RuSTe (#8), -2% equibiaxial strain in (001)
functional: SevenNet-l3i5 (machine-learned potential)
strain energy: 5.113 meV per atom
average in-plane normal stress (+ tensile, − compressive): -1.918 GPa

ScGa2AlN4 (P3m1), at 8 GPa
functional: r2SCAN
calculated energy band gap: 3.22 eV

ordered GeS1.5Se0.5 (#156), keeping the Sn2S3Se lattice
functional: LDA
remark: doubtful: the gap is so narrow that the bands may be crossed or inverted
calculated lowest direct band-gap energy E_dir: 0.088 eV

cubic SrCoO3
functional: MACE-MPA-0 (machine-learned potential)
atomic volume: 11.7 Å³ per atom
measured: volume 11.23 Å³/atom (diffraction)